DFT results

Crystal	Space group	System	Functional	Remark	Result	experiment
Ba2BiTaO6	C2/m	-	r2SCAN0, of the electrons alone, at long wavelengths	-	linear birefringence 0.014; index of refraction 2.143	-
Cu2BaO2	I41/amd	-	HSE	-	ω_max(Γ) in HSE06 without LO-TO splitting 607 1/cm; absolute Raman efficiency of the dominant line above 50 cm⁻¹ at the HSE06 level 31.9 10⁻⁹ per cm and steradian; HSE06-calculated total Raman efficiency S_tot for shifts above 50 cm⁻¹ without LO lines 63.9 10⁻⁹ per cm and steradian; integrated intensity of the strongest Raman mode normalized to the total spectral area, calculated with HSE06 50 %; dominant Raman peak frequency from the HSE06 hybrid functional 485 1/cm	-
InNaCs2F6	Fm-3m	(110)-oriented surface	r²SCAN	-	surface formation energy 0.4 J/m^2	-
CuNa3O2	P42/mnm	-	r²SCAN	-	atomic volume 17 A^3/atom	-
P4O7S	P-1	(11-1)-oriented surface	r2SCAN+rVV10	-	surface formation energy 0.2 J/m^2	-
ordered Mg0.75Zn0.25O	Pm-3m	-	ensemble Monte Carlo (on r2SCAN's valleys corrected by HSE06)	still rising where the simulation ends	electron peak velocity v_peak 2.63 10⁷ cm/s	-
MgLi2O2	P-3m1	-	HSE	-	atomic volume 8 A^3/atom	-
ordered Mg0.5Zn0.5S	I-42d	temperature: 600, bands: hse06, carriers: holes, doping: 19	AMSET without the carriers' screening of phonons (r2SCAN's bands fitted to HSE06's, with spin-orbit coupling)	-	μ_h (AMSET, 600 K) 5 cm²/Vs; AMSET hole mobility along the second-best axis at 600 K 5 cm²/Vs; relative contribution of polar optical phonons to hole scattering in the pure crystal at 600 K 92 %; inverse hole lifetime due to polar phonons in the impurity-free crystal at 600 K 268.7 per ps; AMSET-calculated mobility at 600 K for a hole concentration of 10¹⁹ cm⁻³ 4 cm²/Vs; hole conductivity σ_p from AMSET (10¹⁹ holes/cm³, 600 K) 7 S/cm	-
ZrHf2Sb	Cmcm	-	r²SCAN	-	modulus of rigidity 35 GPa; Young's modulus (Y) 94 GPa	-
B-Ta2O5	-	-	r²SCAN	-	theoretical E_P at the smallest direct gap 0.06 eV	-
Nb2Ta2C3	R-3m	-	r²SCAN	with spin-orbit coupling	decomposition energy (negative if stable) 31 meV/atom	-
AuPd	I41/amd	-	r²SCAN	-	r2SCAN electron-phonon resistivity at 300 K in the lowest-resistivity direction 3.34 μΩ cm; maximum-to-minimum directional resistivity ratio from the r²SCAN functional 1.23; phonon contribution to the resistivity at 77 K (Ziman formula, r2SCAN meta-GGA) 0.66 μΩ cm; phonon-limited (1/ρ)(dρ/dT) at T = 300 K from r2SCAN 0.350 % per K; electron transport lifetime τ_tr at 300 K (Drude model, r2SCAN) 62.4 fs; plasma energy ħω_p (r2SCAN) 4.70 eV	-
HfCuRbTe3	Pnma	temperature: 300, grain: 20	r²SCAN	-	c-axis κ_lat at 300 K from first-principles Boltzmann transport (r²SCAN) 0.33 W/(m K)	-
Cu2MgP2O8	P1	-	Meep, on r2SCAN+U with the gap of HSE06	-	wire-grid polarisation extinction ratio for 248 nm light 4.6 dB; wire-grid polarizer transmittance at 248 nm 71 %	-
SnAg7	Fm-3m	-	r2SCAN+rVV10	-	theoretical band-gap energy 0.0 eV	-
Re2Cs2S5	R-3c	-	rev-vdW-DF2	-	ΔE_f -0.9 eV per atom	-
Bi2Ca2Se5	P-3m1	-	strained cells' levels (r2SCAN, without spin-orbit coupling)	-	electron DP constant 3.3 eV	-
GaTi3N	Cmcm	-	r²SCAN	-	electrical resistivity of a square nanowire 8 nm wide at 300 K (r2SCAN, with any SOC correction) 20.6 μΩ cm; Drude relaxation time at 300 K (r2SCAN, with any spin-orbit correction) 11.7 fs; r2SCAN Ziman electron-phonon resistivity at 77 K, SOC-corrected where applicable 2.73 μΩ cm; r2SCAN plasma energy including any spin-orbit correction 3.73 eV; temperature coefficient of the phonon-limited resistivity at 300 K 0.410 % per K; resistivity anisotropy ρ_max/ρ_min (r2SCAN, with any spin-orbit correction) 6.72	-
UCaBa2O6	P21/c	-	r²SCAN	-	modulus of rigidity 45 GPa; Young's modulus (Y) 119 GPa	-
AlHf2Si2	Immm	-	HSE06, intrinsic part, bands filled at 300 K	-	spin Hall conductivity (HSE06) -658 ħ/e S/cm; SHC for spin along the spin-current direction (HSE06) 450 ħ/e S/cm	-
GaSi2Sb	I-42d	-	HSE	-	theoretical minimum direct energy gap 1.01 eV	-
ordered MgSn0.5Si0.5P2	I-4	-	r²SCAN	-	atomic volume 23 A^3/atom	-
Ga5As3Te3	Cm	-	HSE	-	theoretical minimum direct energy gap 0.86 eV	-
CuRhS2O8	C2/m	-	Boltzmann equation in r2SCAN	relaxed again to a c axis 12% shorter than its try's	r2SCAN BTE coherent share of κ_lat at 300 K 18.65 %; κ_L anisotropy (max/min) at 300 K from the r²SCAN phonon BTE 2.86; 300 K lattice thermal conductivity (LTC) in the lowest-κ direction from r2SCAN Boltzmann transport calculations 0.90 W/(m K); average frequency-normalised phonon linewidth at 300 K (Boltzmann transport, r2SCAN) 6.30 %; directionally averaged lattice contribution to the thermal conductivity at 300 K (DFT, r2SCAN) 1.94 W/(m K)	-
IrSc3Si3	Pnma	(101)-oriented surface	r²SCAN	-	surface formation energy 1.6 J/m^2	-
Sc4SbTe3	P63/mmc	-	r²SCAN	-	bulk modulus K 68 GPa	-
GaSiO3	P-31m	-	r²SCAN	-	ΔE_f -2.3 eV per atom	-
AgSbTeO6	P-31c	-	r²SCAN	-	crystal density 6.07 g/cm³; decomposition energy (negative if stable) -28 meV/atom; crystal binding energy relative to isolated atoms 3.81 eV per atom	-
Sn2Hg2Sr	C2/m	-	r2SCAN+rVV10	-	total magnetic moment per atom 0.0 μ_B/atom	-
α-Sr2VO4	I4/mmm	-	r²SCAN	-	bulk modulus K 148 GPa	bulk modulus 135 GPa (powder, Vinet fit)
Zr2CS MAX phase	-	-	Meep, on r2SCAN	-	wire-grid polarisation extinction ratio for 365 nm light 19.9 dB; wire-grid polarizer transmittance at 365 nm 66 %	-
ScY2N3	P-3m1	-	r²SCAN	-	modulus of rigidity 134 GPa; Young's modulus (Y) 322 GPa	-